Simulation summary

We ran AM05 on PbNi2Co2U (space group Imm2) and found that its highest spin moment of any atom is 0.000 μ_B.

We ran HSE06 on cubic KCdF3 (space group Pm-3m) and found that its E_f is -2.5 eV/atom.

We ran PBEsol on HfMn2TeO8 (space group Cmmm) and found that its E_f is -2.0 eV/atom.

When Ir6WTi (space group P-6m2) is calculated with OFR2, the E_f is -0.6 eV/atom.

When silver thioarsenate (Ag3AsS4) (space group Pmn21) (sheared by +4.5% between the [100] and [010] axes) is calculated with r2SCAN50, the computed minimum direct energy gap is 4.357 eV.

We ran PET-OMat-S (machine-learned potential) on SrNiBr6 (space group R-3) and found that its C44 is 9.18 GPa, its Voigt-Reuss-Hill Poisson ratio ν_VRH is 0.369, its polycrystalline longitudinal sound velocity is 2.608 km s⁻¹, its transverse acoustic velocity v_T in polycrystalline form is 1.187 km s⁻¹ and its Debye temperature Θ_D from the average sound velocity is 128.1 K.

We ran PBEsol on Ir13Fe3 (space group Amm2) and found that its magnetic moment is 0.4 μB per atom.

We ran PBEsol on Ag3Nb5 (space group C2/m) and found that its E_f is 0.3 eV/atom.

When SrAg2GeS4 (space group Pmn21) (+3% biaxial strain in the (100) plane) is calculated with HSE06, the d_max from S to its first coordination shell is 2.564 Å and the lattice strain perpendicular to the (100) planes is -3.140 %.

We ran r2SCAN on Fe5Pt2 (space group C2/m) and found that its N(E) within ~0.2 eV of E_F is 0.580 states/eV per atom, its spin polarisation in the vicinity of the Fermi level is -54.48 % and its highest spin moment of any atom is 2.998 μ_B.

When HfCu2SSe2 (space group C2/m) is calculated with BEEF-vdW (remark: doubtful), the hole effective mass (harmonic mean over directions) is 0.860 mₑ.

We ran HSE06+D3 on C7H7ClO4 (space group P-1) (+1.5% biaxial strain in the (010) plane) and found that its d_max from Cl to its first coordination shell is 1.722 Å.

When C10H6Br2AgI4N2 (space group P-1) (at a pressure of 1 GPa) is calculated with rVV10 (remark: doubtful: the average over energy may be far from the value at the Fermi level itself, and can even change the other way), the N(E) within ~0.4 eV of E_F is 0.126 states/eV per atom.

We ran BLYP on NiRb3H6 (space group Fm-3m) and found that its Voigt-Reuss-Hill Poisson ratio ν_VRH is 0.303, its polycrystalline longitudinal sound velocity is 2.977 km s⁻¹, its transverse acoustic velocity v_T in polycrystalline form is 1.583 km s⁻¹ and its Debye temperature Θ_D from the average sound velocity is 202.2 K.

We ran PBEsol on ordered K2LiAl0.5Ga0.5P2 (space group I222) (biaxially strained by +1.5% in the (001) plane) and found that its hole effective mass (harmonic mean over directions) is 1.529 mₑ, its strain energy E_s is 1.876 meV/atom and its average in-plane stress (tensile positive) is 0.916 GPa.

We ran r2SCAN on Sr3Ge2O7 (space group I4/mmm) (+3% uniaxial strain along [110], other dimensions held) and found that its electron band mass is 0.35 mₑ.

We ran r2SCAN on β-Zn2V2O7 (space group C2/m) (+1.8% shear strain between [010] and [100]) (remark: doubtful: the cells may differ in a second way, such as a distortion that only some of them made, so their differences needn't come from the stated change) and found that its electron band mass is 1.43 mₑ.

We ran HSE06+BSE on Na5HF4 (space group C2/m) and found that its binding energy of the first direct exciton is 1.920 eV, its first bright exciton energy E_X is 4.741 eV and its 589 nm refractive index with excitonic contributions included is 1.524.

We ran B3PW91 on HgMnBr6 (space group C2/m) and found that its highest spin moment of any atom is 3.485 μ_B.

When C2N2Se4 (space group P21/c) is calculated with PET-MAD-S 1.6+D3(BJ) (machine-learned potential), the Voigt–Reuss–Hill shear modulus is 4.84 GPa, the isotropic Young's modulus in the Voigt–Reuss–Hill (VRH) scheme is 12.59 GPa and the Voigt-Reuss-Hill Poisson ratio ν_VRH is 0.300.

When AuSrBa2 (space group Pmmn) is calculated with SG4 (remark: doubtful: it includes the strain energy of another functional's geometry), the E_f is -0.3 eV/atom.

We ran LDA on C27H20OS2 (space group P-1) and found that its hole effective mass (harmonic mean over directions) is 5.243 mₑ.

We ran r2SCAN+D3(BJ) on Se2S (space group C2) and found that its lattice parameter along the a axis is 7.338 Å, its b-axis length is 4.476 Å, its lattice constant c is 4.806 Å, its calculated density is 3.998 g/cc, its avg. NN distance r_NN is 2.227 Å and its cell angle beta (conventional cell) is 90.62 deg.

We ran DD-RSH-CAM on ordered Rb2Te0.5S0.5Se2 (space group Cm) (biaxially strained by +2.4% in the (100) plane) and found that its computed minimum direct energy gap is 2.358 eV.

Experimentally, C12H8N4O2 (C2/m) has a volume of 9.90 Å³/atom (173 K, diffraction). When C12H8N4O2 (space group C2/m) is calculated with rVV10, the mean atomic volume is 9 Å^3/atom.

We ran PBE0-1/3 on Ba2ZrS2Te2 (space group I4/mmm) (-1.5% uniaxial strain along [001]) and found that its computed energy gap is 1.7 eV.

When S (space group P3221) (+3% biaxial strain in the (11-20) plane) is calculated with r2SCAN+D3(BJ), the hole effective mass (harmonic mean over directions) is 1.329 mₑ, the strain energy E_s is 10.28 meV/atom and the average in-plane stress (tensile positive) is 2.312 GPa.

When Y6CAs2S3 (space group C2/m) is calculated with r2SCAN, the mean bond length between the As site and its 6 nearest neighbours is 2.816 Å.

We ran Stillinger-Weber (force field) on ordered Hg0.75Zn0.25S0.5Se0.5 (space group Cmm2) and found that its Voigt–Reuss–Hill shear modulus is 23.70 GPa, its isotropic Young's modulus in the Voigt–Reuss–Hill (VRH) scheme is 63.31 GPa, its Voigt-Reuss-Hill Poisson ratio ν_VRH is 0.336, its polycrystalline longitudinal sound velocity is 3.617 km s⁻¹, its transverse acoustic velocity v_T in polycrystalline form is 1.800 km s⁻¹ and its Debye temperature Θ_D from the average sound velocity is 205.0 K.

When ordered Ba0.5Sr0.5Ca2PAs (space group I4mm) is calculated with PET-OMAD-S+D3(BJ) (machine-learned potential), the E_f is -1.0 eV/atom.

When Li2CsI3 (space group P-4m2) is calculated with SevenNet-0 (machine-learned potential), the bulk elastic modulus is 11 GPa.

We ran r2SCAN on Ga3Co4Mn (space group Pmmm) (biaxially strained by +0.8% in the (100) plane) (remark: doubtful) and found that its magnetic moment is 0.6 μB per atom.